Calculated properties

LMBJ gives Sr2AuAsO6 in C2/m (+1.5% biaxial strain in the (010) plane) a calculated lowest direct band-gap energy E_dir of 2.606 eV.
Experimentally, WS2 (P-6m2) has an optical gap of 1.98 eV (film, 1 layer, 300 K, photoluminescence). HSE06+D3 predicts that WS2 in P-6m2 ((0001)-plane biaxial strain: -0.75%) has a calculated bandgap of 1.8 eV.
DFT-PBEsol gives La3YLu2O9 in P3m1 (-1% biaxial strain in the (10-10) plane) a total energy per atom referenced to zero strain of 0.957 meV per atom and a mean in-plane stress σ∥ (positive = tensile) of -0.955 GPa.
DFT-r2SCAN gives KInPo in P2_1/m an enthalpy of formation of -0.7 eV/atom.
When Ar (Fm-3m) is measured, the electron mass is 0.45 m_e (solid, from Wannier series of methyl iodide impurity, impurity absorption spectra). MGGAC gives fcc Ar in Fm-3m a me* of 0.58 m_e.
SevenNet-l3i5 (machine-learned potential) gives ordered Ba0.25Ca0.75S in P4/mmm (lattice fixed to that of BaSr3S4) a Hill-averaged shear modulus GH of 20.55 GPa, an E_Hill of 50.26 GPa, an elastic tensor component C11 of 61.83 GPa, an elastic tensor component C12 of 17.79 GPa, an elastic tensor component C13 of 16.46 GPa and an elastic tensor component C33 of 48.76 GPa.
DFT-r2SCAN predicts that HfRh5 in Cmmm (under 6 GPa) has a cell volume per atom of 14 A^3/atom.
DFT-r2SCAN predicts that Al2Se3S2 in Cm (lattice fixed to that of Ga2Se3S2) has a me* of 0.68 m_e.
Measurements on unstrained CrTe2 (P-3m1) find a saturation moment per atom of 0.7 μB (magnetisation). r2SCAN+SOC gives 1T-CrTe2 in P-3m1 (on the lattice of NbTe2) a net magnetic moment μ of 0.8 μ_B/atom.
DFT-PBEsol predicts that HfZr7C4O in R3m has a lowest zone-center optical phonon frequency (negative if imaginary) of 140.6 1/cm.
SevenNet-l3i5 (machine-learned potential) predicts that Hf2Rh2Zn in Immm has an enthalpy of formation of -0.8 eV/atom.
vdW-DF-C09 gives Au5BiS4 in P-1 an electronic DOS in a window of about ±0.2 eV centered on the Fermi energy of 0.038 states/eV per atom.
r2SCAN+D3(BJ) gives C4H8N2OS in P2_1/c (under 4 GPa) a longest H–neighbour distance in the first coordination sphere of 1.091 Å and a volume strain εV of -18.01 %.
DFT-r2SCAN gives BeCdZnSe3 in Imm2 (-1.2% uniaxial strain along [010]) a total energy per atom referenced to zero strain of 0.883 meV per atom and a tension-positive uniaxial stress of -0.967 GPa.
SOGGA11 predicts that Mn5Co6Si in Immm has a net magnetic moment μ of 1.7 μ_B/atom.
DFT-PBEsol predicts that SrZrO3 in Cmcm has a me* of 0.60 m_e.
DFT-r2SCAN predicts that Ge2TiTe4 in C2/m (remark: doubtful: the average over energy may be far from the value at the Fermi level itself, and can even change the other way) has an electronic DOS in a window of about ±0.2 eV centered on the Fermi energy of 0.259 states/eV per atom.
In experiments on SnS (orthorhombic, Pnma), the band gap is 1.08 eV (single crystal, 300 K, indirect, optical absorption). DFT (LDA) predicts that TlI-type SnS (remark: doubtful: the gap is so narrow that the bands may be crossed or inverted) has a calculated bandgap of 0.1 eV.
r2SCAN+D3(BJ) predicts that SbOCl in P4/nmm has a strong optical absorption onset E_onset at 10 μm⁻¹ of 3.740 eV, an optical reflectivity at a wavelength of 589 nm of 20.90 %, an index of refraction at 589 nm of 2.684, an imaginary refractive index (589 nm) of 0.000, an index of refraction at 193 nm of 1.861 and an imaginary refractive index (193 nm) of 2.161.
DFT-PBEsol gives SrNiSb2O6 in R3 a me* of 2.43 m_e.
WC gives LaMn2GeSi in I4mm (spins ferromagnetic) (remark: doubtful: it includes the strain energy of another functional's geometry) an enthalpy of formation of -0.5 eV/atom.
DFT-r2SCAN gives Fe5Co2 in C2/m (+3% [010] uniaxial strain) an electronic DOS in a window of about ±0.2 eV centered on the Fermi energy of 0.352 states/eV per atom, a spin polarization around the Fermi energy of -28.08 % and a largest atomic spin magnetic moment of 2.755 Bohr magnetons.
PBEsol+DMFT gives NbC in Immm a largest paramagnetic-state d-shell local moment at long times of 0.053 Bohr magnetons, a highest instantaneous on-site magnetic moment of the d electrons of 1.653 Bohr magnetons and a mass enhancement m*/m of 1.057.
DFT-HSE06 gives Ca2CuO3 in Immm (under 5 GPa) an electronic DOS in a window of about ±0.2 eV centered on the Fermi energy of 0.085 states/eV per atom.